Calculated properties

LiYb2Pb in Fm-3m by r2SCAN => volume 27.1 Å3/atom
trigonal MoHg₂P₂S₂ in P3m1 by r2SCAN => volume 22.1 Å3/atom
cubic TiH₂ by r2SCAN => volume 7.2 Å3/atom [measured: volume = 7.25 Å³/atom (diffraction)]
monoclinic Rb₂KYF₆ by r2SCAN => volume 19.8 Å3/atom
monoclinic copper chromium fluoride (CuCr₂F₈) in P2₁/c by r2SCAN+U => volume 12.7 Å3/atom
hexagonal IrPb intermetallic in P6₃/mmc by PBE => volume 21.7 Å3/atom [measured: volume = 19.21 Å³/atom (diffraction)]
rhombohedral titanium tantalum sulfide (Ti₃Ta₂S₆) in R3̄m by r2SCAN+D3 => volume 15.9 Å3/atom
CsSnI3 in C2/m by r2SCAN+rVV10 => volume 46.6 Å3/atom [measured: CsSnI3 (Pnma): volume = 43.59 Å³/atom (300 K, diffraction)]
tetragonal rubidium copper gold chloride (Rb₂CuAuCl₆) in I4/mmm by HSEsol => volume 26.5 Å3/atom
monoclinic strontium lanthanum vanadium oxide (SrLaVO₄) in C2 by r2SCAN+U => volume 13.6 Å3/atom
Pt3Ga in I4/mcm by PBE => volume 15.4 Å3/atom [measured: Pt3Ga (P4/mbm): volume = 14.76 Å³/atom (diffraction)]
AgCO3 in C2/c by rev-vdW-DF2 => volume 11.7 Å3/atom
tetragonal Ti₄VOs₂Cu intermetallic in P4/mmm by r2SCAN => volume 14.7 Å3/atom
monoclinic lithium magnesium niobium oxide (Li₃MgNbO₅) in Cm by r2SCAN+U => volume 9.3 Å3/atom
LuTe in P-6m2 by r2SCAN => volume 27.6 Å3/atom [measured: LuTe (Fm-3m): volume = 26.48 Å³/atom (diffraction)]
tetragonal potassium bismuth titanium oxide (KBiTi₂O₆) in I4mm by HSE06 => volume 13.6 Å3/atom